Computed values

DFT (r2SCAN) run on RhCo₅Mn₆ in Immm, No. 71 finished: volume per atom = 11.9 Å3/atom
DFT (r2SCAN) run on LiScTeS4 in Imma finished: volume per atom = 22.4 Å3/atom
DFT (r2SCAN) run on ordered Hf₀.₅Zr₀.₅Fe in P4/mmm, No. 123 finished: volume per atom = 15.8 Å3/atom
r2SCAN+rVV10 run on C14H14N4O6 in P-1 finished: volume per atom = 8.5 Å3/atom [expt.: volume = 9.09 Å³/atom (100 K, diffraction)]
DFT (r2SCAN) run on FeGeSe in P2₁/c, No. 14 finished: volume per atom = 15.4 Å3/atom
r2SCAN+rVV10 run on Na2DyTmTe4 in P2/m finished: volume per atom = 30.6 Å3/atom
r2SCAN+rVV10 run on rubidium bisulfide (RbSH) in P2₁/m, No. 11 finished: volume per atom = 25.6 Å3/atom
DFT (r2SCAN) run on Rh₃VLa₂As₄ in P4̄m2, No. 115 finished: volume per atom = 18.9 Å3/atom